{"formula": "Li2Ti6O13", "sg": "C2/m", "xc": "an optimally tuned hybrid", "theoretical band gap [eV]": 4.99, "expt.": "band gap = 3.52 eV (powder)"}
{"formula": "BaLaMgRuO6", "sg": "I-4", "xc": "HSE06", "theoretical band gap [eV]": 2.48}
{"formula": "Sb6O13", "sg": "Imm2", "xc": "HSE06", "theoretical band gap [eV]": 3.29}
{"formula": "Bi2SiO5", "sg": "Cmc21", "xc": "an optimally tuned hybrid with spin-orbit coupling", "theoretical band gap [eV]": 4.36}
{"formula": "rosiaite-type CaSb2O6", "xc": "G0W0 with spin-orbit coupling", "theoretical band gap [eV]": 5.60, "expt.": "band gap = 5.0 eV (powder, optical)"}
{"formula": "elpasolite Rb2NaAlF6", "sg": "Fm-3m", "xc": "HSE06", "theoretical band gap [eV]": 9.46}
{"formula": "BaMg2Cl6", "sg": "P-31m", "xc": "HSE06", "theoretical band gap [eV]": 6.85}
{"formula": "CaF2-type UN2", "xc": "HSE06", "theoretical band gap [eV]": 1.46}